Crystal & Space group & System & Theory & Remark & Result & lab value \\
\hline
Hg$_{2}$SSe$_{2}$Zn & Imm2 & - & DFT (r2SCAN) & - & formation energy -0.4 eV atom⁻¹ & - \\
AlGaS$_{2}$ & Cm & - & HSE06+D3(BJ) & - & theoretical bandgap energy 2.4 eV & - \\
Hf$_{2}$N$_{2}$Se & P$\bar{3}$m1 & - & PET-OMat-S (machine-learned potential) & - & average lattice thermal conductivity at room temperature 13.82 W/mK; lattice contribution to the thermal conductivity normal to the c axis at room temperature 17.42 W/mK; lattice thermal conductivity in the c direction at room temperature 6.616 W/mK; Tr(κ$_{L}$)/3 at room temperature with zero isotopic mass variance 14.81 W/mK & - \\
Zr3Sc3Ru2Pd4 & I4/mmm & -1.6% biaxial strain in the (110) plane & DFT-PBEsol & - & electronic DOS in a window of about ±0.4 eV centered on the Fermi energy 0.690 states/eV per atom; E$_{strained}$ − E$_{unstrained}$ 6.851 meV per atom; avg. in-plane stress (+ = tension) -4.041 GPa & - \\
Ag$_{2}$CdSe$_{4}$Si & I$\bar{4}$2m & ε_[001] = -1%, uniaxial & hybrid DFT (HSE06) & - & mean transverse normal strain 0.393 % & - \\
2H-BaNiO3 & P6_3/mmc & under biaxial strain of +1.5% in the (10-10) plane & MACE-MPA-0 (machine-learned potential) & - & volume 14 A^3/atom & unstrained BaNiO3 (P63/mmc): volume 13.20 Å³/atom (diffraction) \\
InRuSc$_{2}$ & P4/mmm & - & PET-OMAD-S (machine-learned potential) & - & softest optical mode frequency at q = 0 (negative if unstable) 112.3 1/cm & - \\
RuCoAl & Cmcm & - & DFT (LDA) & - & formation energy -0.2 eV atom⁻¹ & - \\
AgCd2Ga & R3m & on the lattice of AgZn2Ga & PET-MAD-S 1.6 (machine-learned potential) & without LO-TO splitting & top zone-centre optical mode 265 1/cm & - \\
PdIn & P63/mmc & on the lattice of AuIn & SevenNet-0 (machine-learned potential) & without LO-TO splitting & top zone-centre optical mode 144 1/cm & - \\
HfMo$_{2}$Nb & Pm & at the lattice parameters of TiNbMo$_{2}$ & revTPSS & - & electronic DOS in a window of about ±0.2 eV centered on the Fermi energy 0.922 states/eV per atom; average Fermi velocity 4.680 10⁵ m/s & - \\
RhW$_{4}$ & I4/m & - & hybrid DFT (HSE06) & doubtful: it includes the strain energy of another functional's geometry & formation energy 0.2 eV atom⁻¹ & - \\
As$_{3}$Ga$_{4}$P & P$\bar{4}$m2 & at the lattice parameters of Al$_{4}$PAs$_{3}$ & hybrid DFT (HSE06) & - & theoretical minimum vertical band gap 1.656 eV & As3Ga4P (alloy, F-43m): band gap 1.72 eV (film, photoluminescence) \\
epsilon-Ag3Sn & Pmmn & -1.5% uniaxial strain along [010] & HISS & - & E$_{strained}$ − E$_{unstrained}$ 1.177 meV per atom; uniaxial stress σ (positive in tension) -1.420 GPa & - \\
CaRhCoP2 & I-4m2 & +3% shear strain between [110] and [001] & hybrid DFT (HSE06) & doubtful: the cells may differ in a second way, such as a distortion that only some of them made, so their differences needn't come from the stated change & electronic DOS in a window of about ±0.2 eV centered on the Fermi energy 0.322 states/eV per atom; spin polarization ratio near the Fermi energy -1.82 %; maximum local spin moment 1.669 μB; E$_{strained}$ − E$_{unstrained}$ 0.286 meV per atom; shear stress component 2.083 GPa & - \\
Cu$_{2}$MgO$_{6}$W & R3 & - & PET-OMat-S (machine-learned potential) & - & softest optical mode frequency at q = 0 (negative if unstable) 78.25 1/cm & - \\